DFT results

As measured, NbP (I41md) has a band gap of 0 eV (a metal, no gap). DFT-HSE06 predicts that NbP in Pnma has a calculated VBM–CBM gap of 0.00 eV.

DFT-HSE06 predicts that NbSi2C3 in P3m1 has a calculated VBM–CBM gap of 0.00 eV.

DD-PBE0 predicts that orthorhombic SiS2 in Ibam (-0.75% uniaxial strain along [010]) has a calculated VBM–CBM gap of 4.49 eV.

DFT-HSE06 predicts that Sr2Mg2PdPtSi4 in C222 (+2.25% biaxial strain in the (100) plane) has a calculated VBM–CBM gap of 0.00 eV.

DFT-HSE06 predicts that InAlBP3 in Cm has a calculated VBM–CBM gap of 1.27 eV.

HISS+SOC predicts that LaNiBi in F-43m has a calculated VBM–CBM gap of 0.37 eV.

DFT-PBEsol predicts that CaMg2NBi in P4/mmm has a calculated VBM–CBM gap of 0.00 eV.

HLE17 predicts that Cr2AlB in P6_3/mmc (-1.6% uniaxial strain along [11-20]) has a calculated VBM–CBM gap of 0.00 eV.

HSE12s gives ZnTl2SnP4 in I-42m a calculated VBM–CBM gap of 0.68 eV.

DFT-r2SCAN gives Ir2Au in I4/mmm (on the lattice of Ir2Pt) a calculated VBM–CBM gap of 0.00 eV.

In the lab, Ga0.75Al0.25As (alloy, F-43m) shows a band gap of 1.81 eV (film, 300 K, direct, reflectivity). SCAN gives Ga3AlAs4 in Cm a calculated VBM–CBM gap of 0.44 eV.

Experimentally, VO2 (phase not stated) has a band gap of 0.6 eV (insulating phase). HSE12s gives paramontroseite VO2 in Pnma (remark: doubtful) a calculated VBM–CBM gap of 1.98 eV.

DFT-PBEsol predicts that L12 TiPt3 in Pm-3m (at 4 GPa) has a calculated VBM–CBM gap of 0.00 eV.

TASK gives Ba2AuO2F in R-3m (on the lattice of Ba2AgO2F) a calculated VBM–CBM gap of 3.72 eV.

DFT-HSE06 predicts that In2B4As3Sb3 in P3m1 has a calculated VBM–CBM gap of 0.00 eV.

DFT-HSE06 gives Cu2SnTe3 in Imm2 (at 6 GPa) (remark: doubtful) a calculated VBM–CBM gap of 0.32 eV.